DFT results

HSE06 run on AlInO3 (R3c, no. 161) finished: calculated E_g^dir = 4.12 eV, calculated electronic band gap E_g with SOC included = 4.12 eV
r2SCAN+U run on Ni2O3 (C2/m) finished: calculated E_g^dir = 1.15 eV
HSE06 run on NbHfBa2O5N (P4mm, no. 99) finished: calculated E_g^dir = 2.94 eV, ρ = 7.41 g/cm3, energy above the convex hull of competing phases = 13 meV per atom
r2SCAN+rVV10 run on OsPTe (P2_1/c, no. 14) finished: calculated E_g^dir = 1.81 eV
HSE06 run on NaLiBeF4 (Pnma) finished: calculated E_g^dir = 9.98 eV
HSE06 run on SnGeS2 (P21/m) finished: calculated E_g^dir = 1.79 eV
HSE06 run on InK5Se4 (Pbca, no. 61) finished: calculated E_g^dir = 2.80 eV
HSE06 run on MgAl3NO2F12 (R-3m, no. 166) finished: calculated E_g^dir = 5.57 eV
HSE06 run on HfSnO4 (Cmmm) finished: calculated E_g^dir = 4.12 eV
HSE06 run on orthorhombic-I ZrO2 (Pbca) finished: calculated E_g^dir = 5.52 eV; vs lab value: ZrO2 (monoclinic, P21/c): smallest direct gap 5.3 eV (electron energy loss spectroscopy)
HSE06 run on LaSi3N5 (P2_12_12_1, no. 19) finished: calculated E_g^dir = 4.80 eV; vs lab value: optical gap 4.5 eV (as the onset of absorption, at an unstated temperature, by diffuse reflectance)
HSE06 run on orthorhombic PdSe2 (Pbca) finished: calculated E_g^dir = 1.26 eV
HSE06 run on Sn2CdHgCs4 (P-1, no. 2) finished: calculated E_g^dir = 0.67 eV
HSE06 run on Zn4Si8O23B2 (P1, no. 1) finished: calculated E_g^dir = 5.87 eV
r2SCANh run on Pb2HfO4 (P42/mbc) finished: calculated E_g^dir = 3.43 eV, calculated electronic band gap E_g with SOC included = 3.23 eV, ρ = 8.68 g/cm3, energy above the convex hull of competing phases = 15 meV per atom
HSE06 run on Sn3PbSe4 (P2_1/m, no. 11) finished: calculated E_g^dir = 1.28 eV